Crystal; Space group; System; Functional; Remark; Theoretical band gap [eV]; lab value
Al4As4HgSe; R3m, #160; keeping the HgGa4As4Se lattice; HSE06 hybrid DFT; -; 1.89; -
Mg3O5Zn2; I4/mmm, #139; P = 12 GPa; SCAN; -; 3.12; -
MoPtRuTi; Ama2, #40; -; HSE06 hybrid DFT; -; 0.00; -
Co6TaTi; P4/mmm, #123; -; HSE12s+SOC; -; 0.00; -
GeO6Se2; P21/c, #14; (100) in-plane biaxial strain of +0.5%; HSE06 hybrid DFT; -; 5.80; unstrained GeO6Se2 (P21/c): band gap = 5.27 eV (powder, optical diffuse reflectance)
orthorhombic CsSnBr3; Pnma; -; Hartree-Fock; -; 8.87; -
Al2GaInSb4; P-4m2, #115; -; TASK; -; 1.15; -
Cd5MgS5Se; P3m1, #156; -; HSE06 hybrid DFT; -; 2.35; -
Hg4MgS3Te2; I-4m2, #119; -; r2SCANh; -; 0.65; -
magnesium metasilicate ilmenite; -; +1.5% [1-100] uniaxial strain, lateral dimensions fixed; M06; -; 8.93; unstrained MgSiO3 (enstatite, Pbca): band gap = 8.8 eV (300 K, normal-incidence specular reflectance)
AlBaIn3; I4mm, #107; -; HSE06 hybrid DFT; -; 0.00; -
NiRuW2; I4/mmm, #139; keeping the W2RuPt lattice; GGA-PBEsol; -; 0.00; -
BiS4Ta; I41/a, #88; -; AM05; -; 0.87; -
zinc-blende beryllium oxide; -; (001) in-plane biaxial strain of -3%; HSE06 hybrid DFT; -; 8.50; unstrained BeO (adamantine): band gap = 10.5 eV (300 K)
AlAuS2; R-3m, #166; (0001) in-plane biaxial strain of +2%; HSE06 hybrid DFT; -; 2.57; -
Cd3MnSe4; R3m, #160; -; HSE06 hybrid DFT; not the ground state; 1.35; -
α-nitrogen; Pa-3, #205; P = 4.5 GPa; DD-r2SCANH; -; 12.75; N2 (Pa-3): optical gap = 8.5 eV (film, 6 K, VUV absorption)
GaAl3As3Sb; Cm; -0.5% biaxial strain in the (100) plane; mTASK; -; 1.89; -
L10 MnPd; P4/mmm, #123; -; SCAN; -; 0.00; -
Mo4W5; P-3m1, #164; applied [1-100]–[0001] shear of +4.5%; r2SCAN+rVV10+SOC; -; 0.00; -
As4Ga3In; I-42m, #121; P = 1.5 GPa; DD-PBE0; -; 0.71; In0.25Ga0.75As (alloy, F-43m): band gap = 1.18 eV (film, strained on GaAs, optical measurement)
GeHfMn; P-62m, #189; -; HSE12s; -; 0.00; -
AlO6Sr2Ti; Fm-3m, #225; -; HSE06 hybrid DFT; -; 0.00; -
As4CdGe2Mg; I-4, #82; -; HSE06 hybrid DFT; -; 1.04; -